Simulation summary

We ran r2SCAN on tetragonal ScTaGe (space group No. 129) (without spin polarization) and found that its average volume per atom is 18.9 Å^3/atom.

When orthorhombic NdPtSn (space group No. 62) is calculated with r2SCAN, the average volume per atom is 23.2 Å^3/atom.

We ran r2SCAN+rVV10 on rhombohedral Hf2PSe2 (space group No. 166) and found that its average volume per atom is 21.9 Å^3/atom.

We ran HSE06 on tetragonal SrV4O9 (space group No. 85) and found that its average volume per atom is 13.6 Å^3/atom. Experiment gives SrV4O9 (P4/n) a volume of 13.19 Å³/atom (diffraction).

When orthorhombic LaPt5Ge3 (space group No. 63) is calculated with PBEsol, the average volume per atom is 18.1 Å^3/atom.

We ran r2SCAN+rVV10 on monoclinic SmTiO3Cl (space group No. 12) and found that its average volume per atom is 15.3 Å^3/atom. When SmTiO3Cl (C2/m) is measured, the volume is 15.44 Å³/atom (diffraction).

When tetragonal Li2CaSiO4 (lithium calcium silicate) (space group No. 121) is calculated with r2SCAN, the average volume per atom is 10.2 Å^3/atom. In experiments on Li2CaSiO4 (I-42m), the volume is 10.33 Å³/atom (diffraction).

When tetragonal SrSm2Se4 (space group No. 122) is calculated with r2SCAN+rVV10, the average volume per atom is 25.5 Å^3/atom.